[optB88-vdW] Cu3In2AlO6 (C2/m), +2% axial strain in the [100] direction: calculated bandgap energy = 0.47 eV
[rev-vdW-DF2] ordered Mg0.5Zn0.5O (R-3m): volume = 9.9 Å3/atom
[LDA] diamond (carbon), -1.5% axial strain in the [110] direction: volume = 5.4 Å3/atom; vs experiment: unstrained C (Fd-3m): volume = 5.67 Å³/atom (283 K, diffraction)
[optB88-vdW] Cu6SnGa (Pmm2): electronic density of states near the Fermi level (within about 0.2 eV) = 0.294 states/eV per atom